DFT results

Task: estimate the LDA result for Hf2SiGeTe8 (space group Pmmm).
Answer: calculated band gap 0.00 eV

Task: estimate the PBEsol result for B1 Ca1 Ge1 O1 (space group P4/nmm, No. 129).
Answer: calculated band gap 0.00 eV

Q: What does B3LYP give for As1 S3 Tl3 (space group R3m, No. 160) (+6.75% shear strain between [0001] and [11-20])?
A: The calculated band gap is 1.85 eV.

Task: estimate the LDA result for defect chalcopyrite HgGa2Te4.
Answer: calculated band gap 0.76 eV

Task: estimate the rev-vdW-DF2 result for Mo1 N2 Nb1 (space group P-6m2, No. 187) (at 7.5 GPa).
Answer: calculated band gap 0.00 eV

Q: What does PBE give for O5 Ta2 (space group Cmmm, No. 65) (at 5 GPa)?
A: The calculated band gap is 2.21 eV.
Experimentally, O5 Ta2 (phase not stated) at ambient pressure has a band gap of 4.2 eV (300 K).

Q: What does PBE give for As1 Ga1 In2 Sb2 (space group P3m1, No. 156) (at 3 GPa)?
A: The calculated band gap is 0.00 eV.

Task: estimate the HSE06@PBE result for Al2 Lu1 O6 Y1 (space group P-3m1, No. 164).
Answer: calculated band gap 5.32 eV

Task: estimate the PBE result for Cu2 O4 Pb1 Ti1 (space group I-4m2, No. 119).
Answer: calculated band gap 0.00 eV

Task: estimate the PBE+rVV10L result for Cd5MgS3Se3 (space group P3m1).
Answer: calculated band gap 0.74 eV

Task: estimate the HSEsol result for Pb2ZrTiO6 (space group P4/mmm).
Answer: calculated band gap 2.87 eV

Q: What does LAK give for ordered PbS0.5Se0.5 (space group R-3m, No. 166)?
A: The calculated band gap is 0.83 eV.
In experiments on PbS0.5Se0.5 (alloy, Fm-3m), the band gap is 0.33 eV (300 K).

Task: estimate the r2SCAN result for As3 Ga7 In1 P5 (space group Cm, No. 8).
Answer: calculated band gap 1.27 eV

Q: What does PBE+D3 give for Mg1 O6 Zn5 (space group P-4m2, No. 115)?
A: The calculated band gap is 0.94 eV.

Q: What does PBE0@PBE give for Lu1 O3 Y1 (space group P3m1, No. 156) (-1% biaxial strain in the (0001) plane)?
A: The calculated band gap is 6.66 eV.

Task: estimate the HSE06@PBE result for ordered CaSe0.5Te0.5 (space group R-3m, No. 166).
Answer: calculated band gap 2.51 eV

Task: estimate the HSE06@PBE result for 4H-SiC (space group P63mc, No. 186) (+0.5% biaxial strain in the (0001) plane).
Answer: calculated band gap 3.19 eV
Experimentally, unstrained SiC (4H, P63mc) has a band gap of 3.27 eV (298 K).

Task: estimate the PBE result for ordered Ge1.5Si1.5N4 (space group Pm, No. 6) (-3% uniaxial strain along [001], other dimensions held).
Answer: calculated band gap 3.61 eV

Q: What does HSE06 give for Ca2 O6 Ti1 Zr1 (space group P4/mmm, No. 123)?
A: The calculated band gap is 3.92 eV.

Q: What does vdW-DF-cx give for Al1 B1 N2 (space group P-6m2, No. 187)?
A: The calculated band gap is 1.95 eV.

Q: What does LDA give for monoclinic HfO2 (space group P21/c)?
A: The calculated band gap is 3.89 eV.
In experiments on it, the band gap is 5.8 eV (monoclinic).

Task: estimate the WC result for Ba1 Hf1 O6 Sr1 Ti1 (space group Pmmm, No. 47).
Answer: calculated band gap 2.40 eV

Q: What does PBEsol give for SnSi2O6 (space group C222)?
A: The calculated band gap is 3.30 eV.

Q: What does r2SCAN give for trirutile MgTa2O6?
A: The calculated band gap is 3.39 eV.
Experiment gives it a band gap of 4.28 eV (absorption edge in optical transmission).